Simulation summary

Magnéli phase V5O9
functional: r2SCAN0
energy of formation: -2.93 eV/atom
experiment: formation enthalpy -3393 kJ/mol (powder, 298.15 K, combustion calorimetry)

Ge1 N2 Sr6 (space group No. 12)
functional: r2SCAN+rVV10
energy of formation: -0.62 eV/atom

La3 O10 Sr2 Ti2 (space group No. 6)
functional: r2SCAN+U
energy of formation: -3.51 eV/atom

Ca3 N6 Pu2 Ti1 (space group No. 8)
functional: DFT (r2SCAN)
energy of formation: -1.48 eV/atom